Simulation summary

Within HSE06, monoclinic PbCdSn2Se4 (No. 12) is found to have a calculated min. direct gap of 1.012 eV. AgHg2InSe2S2 (Cm) was studied in HISS, where its calculated min. direct gap equals 0.750 eV. Within BLYP, MgHgTe2 (P-4m2) (-0.5% biaxial strain in the (001) plane) is found to have a calculated min. direct gap of 0.534 eV. orthorhombic Al3BP3As (No. 25) (under biaxial strain of -0.75% in the (001) plane) was studied in PBEsol, where its calculated min. direct gap equals 0.589 eV. monoclinic YBiO4 (No. 13) was studied in r2SCAN0, where its calculated min. direct gap equals 3.224 eV. tetragonal Al4NAs2Sb (No. 82) was studied in HISS+SOC, where its calculated min. direct gap equals 1.030 eV. rhombohedral Al2NP (No. 160) (at 5 GPa) was studied in HSE06, where its calculated min. direct gap equals 0.330 eV. Ba2ZrSnO6 (Fm-3m) was studied in DD-PBE0, where its calculated min. direct gap equals 6.500 eV. Experiment gives BaZr0.5Sn0.5O3 (alloy, Pm-3m) a band gap of 4.2 eV (UV-vis diffuse reflectance at room temperature). Pb3Zr2SnO9 (P3m1) was studied in mBEEF, where its calculated min. direct gap equals 3.593 eV. monoclinic ordered ZrS1.5Se0.5 (No. 6) was studied in r2SCAN0, where its calculated min. direct gap equals 2.596 eV. Within HSE06, orthorhombic Fe2BiSbO8 (No. 71) (uniaxially strained by +2.4% along [100], zero transverse strain) is found to have a calculated min. direct gap of 1.963 eV, a maximum site-projected spin moment of 4.219 μB, an energy relative to the unstrained structure of 8.290 meV/atom and a uniaxial stress (tension positive) of 9.417 GPa. Within BEEF-vdW, monoclinic Sr2ScNbO6 (No. 12) is found to have a calculated min. direct gap of 3.038 eV. Within HSE06, monoclinic CaZn2PCl3 (No. 6) is found to have a calculated min. direct gap of 2.794 eV. Cd4SSe2Te (P-4m2) (at 6 GPa) was studied in B1WC, where its calculated min. direct gap equals 1.486 eV. monoclinic AgZnScSe3 (No. 8) (in the unit cell of AgZnGaSe3) was studied in HSE06, where its calculated min. direct gap equals 2.314 eV. Within HSE06, monoclinic Pb2O3 (No. 14) (uniaxially strained by +3% along [100], zero transverse strain) is found to have a calculated min. direct gap of 2.130 eV.